Ti5AlC2 in P-6m2, on the lattice of Zr5AlC2 by WC → N(E) within ~0.2 eV of E_F 0.879 states/eV per atom
Rb5AuO2Te in P4/mmm by hybrid DFT (HSE06) → calculated band-gap energy 2.32 eV
tungsten zinc oxide W2ZnO4 in Fd-3m, no. 227, -1.5% biaxial strain in the (111) plane by hybrid DFT (HSE06) → N(E) within ~0.4 eV of E_F 0.298 states/eV per atom, ΔE vs. the undeformed cell 1.949 meV atom⁻¹, mean in-plane normal stress in the tension-positive convention -1.845 GPa
hafnium niobium phosphide HfNbP in P-62m, no. 189 by PET-MAD-S 1.6 (machine-learned potential) → formation energy from the elements -1.06 eV atom⁻¹
silver oxide AgO in P42/mmc, no. 131 by BEEF-vdW → cell volume per atom 15.5 Å3/atom [measured: AgO (C2/c): volume 13.31 Å³/atom (diffraction)]
zirconium silicide ZrSi2 in P6222, no. 180 by DFT-LDA (remark: doubtful: it includes the strain energy of another functional's geometry) → energy difference ΔE with respect to the Cmcm phase 134.0 meV atom⁻¹
Hf3S3Se2Te in P3m1, no. 156 by rVV10 → N(E) within ~0.2 eV of E_F 0.207 states/eV per atom
Pd5Zn2Cu intermetallic in I4/mmm, no. 139 by BEEF-vdW (remark: doubtful) → N(E) within ~0.2 eV of E_F 0.338 states/eV per atom